DFT results

formula, symmetry, system, method, remark, ΔHf [eV atom⁻¹], measured
hexagonal Mo3TaN4, P-6m2, -, revPBE, -, -0.43, -
CoRhAgCu, P1, -, DFT-PBEsol, -, 0.25, -
cubic palladium diselenide, -, -, DFT-PBE, -, -0.26, -
monoclinic SnSiGe2O8, C2, -, DFT-PBEsol, -, -1.87, -
monoclinic Cd3Zn2MgO6, Cm, -, DFT-PBE, -, -1.39, -
orthorhombic TiZrHf2N4Br4, Fmm2, "2D form, 1L", MACE-MPA-0+D3(BJ) (machine-learned potential), -, -1.75, -
rhombohedral ordered Ga0.4Al0.6As, R3m, -, DFT-PBEsol, doubtful: it includes the strain energy of another functional's geometry, -0.40, -
cubic ordered Zn0.75Cd0.25O, Pm-3m, -, DFT-PBE, -, -1.12, -
monoclinic titanium orthosilicate (TiSiO4), C2, -, DFT-PBE, -, -2.89, -
TaNb3As2Sb2, Pmm2, -, r2SCAN+rVV10, doubtful: it includes the strain energy of another functional's geometry, -0.43, -
MnFe3, Cmmm, -, SevenNet-l3i5 (machine-learned potential), -, -0.03, -
hexagonal MoSeTe, P63mc, -, PET-OMat-S (machine-learned potential), doubtful: it includes the strain energy of another functional's geometry, -0.45, -
tetragonal nickel monoselenide (NiSe), P4/nmm, -, PET-OMat-S (machine-learned potential), doubtful: it includes the strain energy of another functional's geometry, -0.22, NiSe (phase not stated): formation enthalpy -74.893 kJ/mol
monoclinic ordered InSe0.5S0.5, Cm, "2D form, 1L", PET-OMAD-S+D3(BJ) (machine-learned potential), -, -0.41, -
NbWMo2Te8, P-6m2, -, PET-MAD-S 1.6 (machine-learned potential), doubtful: it includes the strain energy of another functional's geometry, -0.30, -
orthorhombic ordered Mg0.2Cd0.8Te, Imm2, -, DFT-PBE, -, -0.54, -
C40 tantalum disilicide, -, -, SevenNet-0 (machine-learned potential), -, -0.48, "formation enthalpy -116.8 kJ/mol, or -0.4035 eV/atom"
rock salt indium mononitride, Fm-3m, -, revPBE+D3(BJ), -, 0.18, InN (P63mc): formation enthalpy -4.8 kcal/mol (298 K)
orthorhombic SnCuNi2, Ama2, -, SevenNet-0 (machine-learned potential), -, -0.15, -
C40 niobium disilicide, -, -, PET-OMAD-S (machine-learned potential), -, -0.66, "formation enthalpy -32.1 kcal/mol, or -0.464 eV/atom (298 K)"
orthorhombic Cu2AgCo, Pmm2, -, MACE-MPA-0 (machine-learned potential), -, 0.27, -
ilmenite nickel titanium trioxide, R-3, -, DFT-PBEsol, not the ground state, -2.13, "formation enthalpy -1202 kJ/mol (298 K, Kubaschewski's thermochemical tables)"
monoclinic ordered SnS0.5Se1.5, P21/m, -, rev-vdW-DF2, -, -0.38, -
TiZrC2, P4/mmm, -, PW91, doubtful: it includes the strain energy of another functional's geometry, -0.89, -